Calculated properties

Formula	Symmetry	Case	Theory	Remark	Result	expt.
MgHfN$_{2}$	No. 62	-	r2SCAN meta-GGA	-	lowest optical phonon at the zone centre (negative if imaginary) 84.22 cm⁻¹; mean lattice thermal conductivity at 300 K 24.56 W/(m K); mean lattice thermal conductivity at 300 K with a single isotope of each element 24.98 W/(m K)	-
TaNbAs2	Imm2	-	PET-OMAD-S (machine-learned potential)	without LO-TO splitting	highest zone-center phonon frequency 276 cm-1	-
stannite Cu$_{2}$ZnGeSe$_{4}$	No. 121	(001) plane strained biaxially by -2%	HSE06 hybrid DFT	-	calculated band gap 0.9 eV	unstrained Cu2ZnGeSe4 (phase not stated): band gap = 1.6 eV (direct)
HgGa$_{4}$P$_{4}$Te	No. 160	(0001) plane strained biaxially by -2.4%	r2SCAN meta-GGA	-	volume 22 Å³/atom	-
Ti2W	C2/m	-	HSE06 hybrid DFT	-	density of states within about 0.2 eV of the Fermi level 1.009 states/eV per atom	-
K2GaH5	P4/mmm	-	DFT-LDA	-	volume 14 Å³/atom	-
CaCo$_{2}$SiSb	No. 107	(001) plane strained biaxially by -1.2%	HSE06 hybrid DFT	-	calculated band gap 0.0 eV	-
Sn$_{2}$O$_{3}$	No. 148	(0001) plane strained biaxially by -1.2%	DFT-LDA	doubtful: it relaxed to a cell whose proportions differ from the given one's by over 8%	volume 16 Å³/atom	-
TiIr$_{7}$	No. 225	(001) plane strained biaxially by +2%	HISS+SOC	-	calculated band gap 0.0 eV	-
Sn$_{2}$PbSi	No. 156	at 4.5 gigapascals	BEEF-vdW	-	volume 31 Å³/atom	-
NaGaSi	No. 194	-	GW (G₀W₀@HSE06)	-	calculated smallest direct gap 0.968 eV	-
HfNb$_{2}$Ni$_{6}$Ga$_{3}$	No. 71	-	r2SCAN meta-GGA	-	formation energy -0.4 eV/atom	-
MoVSe$_{4}$	No. 187	-	HSE06+D3(BJ)	-	net magnetic moment 0.2 μB/atom	-
Hg2SiSe3S	P1	-	GGA-PBEsol	-	bulk modulus 35 GPa	-
CsBe$_{4}$As$_{3}$	No. 123	-	MS0	-	volume 19 Å³/atom	-
Fe8In	I4/mmm	-	r2SCAN meta-GGA	-	net magnetic moment 2.4 μB/atom	-
WSTe	No. 187	-	HSE06+D3(BJ)	-	formation energy -0.5 eV/atom	-
CdZn$_{4}$S$_{2}$Se$_{3}$	No. 160	-	GGA-PBEsol	without LO-TO splitting	highest zone-center phonon frequency 330 cm-1	-
SO$_{2}$	No. 4	at 1.5 gigapascals	HSE06+D3	without LO-TO splitting	highest zone-center phonon frequency 1346 cm-1	SO2 (Aea2) at ambient pressure: highest zone-centre phonon = 1322 cm⁻¹ (infrared absorption)
NiAs-type SnCu	-	-	r2SCAN meta-GGA	-	lowest optical phonon at the zone centre (negative if imaginary) 109.1 cm⁻¹	-
Ga4PBi3	R3m	-	PET-MAD-S 1.6 (machine-learned potential)	-	bulk modulus 47 GPa	-
Ni$_{3}$Sn	No. 139	(110) plane strained biaxially by -2%	r2SCAN+rVV10	-	volume 12 Å³/atom	unstrained Ni3Sn (Fm-3m): volume = 13.37 Å³/atom (diffraction)
Nb$_{6}$C$_{3}$N$_{2}$	No. 12	-	PET-OMAD-S (machine-learned potential)	without LO-TO splitting	highest zone-center phonon frequency 679 cm-1	-
InGa$_{5}$N$_{6}$	No. 157	-	r2SCAN+D3(BJ)	-	mean electronic relative permittivity 5.719; long-wavelength refractive index (mean over directions) 2.391	-
SrZrPd$_{2}$	No. 123	-	PET-OMat-S (machine-learned potential)	-	volume 23 Å³/atom	-
NaLaTe2	R-3m	-	DD-r2SCANH	-	calculated smallest direct gap 3.188 eV	-
BeCdSn$_{2}$SbAs$_{3}$	No. 8	(001) plane strained biaxially by -1.2%	SevenNet-0 (machine-learned potential)	-	energy relative to the unstrained cell 1.258 meV/atom; mean in-plane stress, positive in tension -0.621 GPa	-
ordered Mg$_{0.6}$Hg$_{0.4}$Te	No. 160	at 2 gigapascals	r2SCAN meta-GGA	-	volume 33 Å³/atom	-
ordered AlSb$_{0.5}$As$_{0.5}$	No. 115	periodic 1/1 multilayer	PBEsol+D3(BJ)	-	hole mass (harmonic mean over directions) 0.188 m_e	-
CuAlSe2	P42/m	+2.25% biaxial strain in the (001) plane, other dimensions held	GGA-PBEsol	without LO-TO splitting	highest zone-center phonon frequency 426 cm-1	-
BaSbAs	No. 156	-	GGA-PBEsol	without LO-TO splitting	highest zone-center phonon frequency 114 cm-1	-
BaSrOsH$_{6}$	No. 216	-	HISS	-	bulk modulus 52 GPa	-